Computed values

Mn₃Pt [P6₃/mmc] (+4.5% uniaxial strain parallel to [11̄00]) was studied in WC (remark: doubtful: it includes the strain energy of another functional's geometry), where its energy relative to the unstrained cell equals 14.68 meV/atom. Experiment gives Ga2O3 (C2/m) a volume of 10.44 Å³/atom (273 K, diffraction). Within DFT-r2SCAN, δ-Ga₂O₃ is found to have a volume of 10.0 Å³ per atom. ordered BiIn₀.₅Ga₀.₅O₃ [P6̄m2] was studied in DFT (LDA), where its volume equals 14.2 Å³ per atom. ZrPtS₄ [P2/m] (+0.75% equibiaxial strain in (100)) was studied in PET-OMAD-S+D3(BJ) (machine-learned potential), where its energy relative to the unstrained cell equals 0.947 meV/atom and its mean in-plane stress, positive in tension equals 1.049 GPa. ordered K₀.₅Li₀.₅TaO₃ [R3] was studied in DFT-PBEsol, where its volume equals 12.3 Å³ per atom. Experiment gives AgBr (Fm-3m) a band gap of 2.5 eV (powder, UV-vis diffuse reflectance). AgBr [Fm3̄m] was studied in PBE+rVV10L, where its calculated band gap equals 0.61 eV. Measurements on unstrained Ta2O5 (Amm2) find a band gap of 4.0 eV (powder, diffuse reflectance). Within HSE06@PBE, Ta₂O₅ [Cmmm] (under uniaxial strain of +3% in the [100] direction, other dimensions fixed) is found to have a calculated smallest direct gap of 4.446 eV. TiReS₂Se₂ [P6̄m2] was studied in PBE+D3(BJ), where its net magnetic moment equals 0.13 μB per atom. Within DFT-PBE, ZnAl₂CGe [P3m1] (remark: doubtful) is found to have a lattice constant a of 3.332 Å, a lattice constant c of 8.796 Å and a mean distance to the nearest neighbour of 2.287 Å. ordered CaBr₁.₅I₀.₅ [P6̄m2] was studied in DFT-PBE, where its calculated smallest direct gap equals 3.389 eV. WMoSe2Te2 [P-6m2] (+1.2% biaxial strain in the (0001) plane) was studied in PBE+D3(BJ), where its strain normal to the (0001) plane equals -0.496 %. Within PBE+U, Tl2Co2B2O7 [P-31c] is found to have a lattice constant a of 5.028 Å and a lattice constant c of 16.31 Å. Measurements on CsF (Fm-3m) find a volume of 27.11 Å³/atom (diffraction). Within DFT (LDA), NaCl-type CsF is found to have a volume of 24.5 Å³ per atom. Within PBE+D3(BJ), NbReS2Se2 [R3m] is found to have a formation energy of -0.66 eV per atom. Within PET-OMat-S (machine-learned potential), PtNiGe₂ [Pmc2₁] (-2.4% uniaxial strain parallel to [010]) is found to have a volume of 15.1 Å³ per atom. Within GW (G₀W₀@PBE), antifluorite Li₂O (+3.6% biaxial strain in (110), no Poisson relaxation) is found to have a calculated smallest direct gap of 7.192 eV. Within r2SCAN+rVV10, TiNbAl₂ [P4/mmm] is found to have a formation energy of -0.40 eV per atom. Within WC, BaMoO₃ [Pm3̄m] (pressurized to 20 GPa) is found to have a volume of 12.0 Å³ per atom. ordered Cd₀.₅Hg₀.₅Te [P3m1] (pressurized to 4 GPa) was studied in DFT-r2SCAN, where its calculated smallest direct gap equals 0.612 eV. When CuAlO2 (R-3m) at ambient pressure is measured, the volume is 10.04 Å³/atom (diffraction). CuAlO₂ [I4mm] (pressurized to 8 GPa) was studied in r2SCAN+D3(BJ), where its volume equals 11.1 Å³ per atom. Within PET-OMat-S (machine-learned potential), YScInN₃ [P3m1] is found to have an elastic constant C44 of 75.56 GPa, a Poisson's ratio (Hill average) of 0.262, a longitudinal speed of sound in a polycrystal of 6.801 km/s, a transverse speed of sound in a polycrystal of 3.864 km/s and an elastic Debye temperature of 542.9 K. Within DFT-PBEsol, Hg2PCl [R3m] is found to have a formation energy of -0.14 eV per atom. Pb₂CGe [P3m1] was studied in DFT-PBEsol, where its formation energy equals 1.03 eV per atom. Experimentally, HfS2 (P-3m1) has a highest zone-centre phonon of 338 cm⁻¹ (Raman at room temperature). 1T-HfS₂ [P3̄m1] was studied in DFT (LDA) (remark: without LO-TO splitting), where its highest zone-center phonon frequency equals 335 cm⁻¹.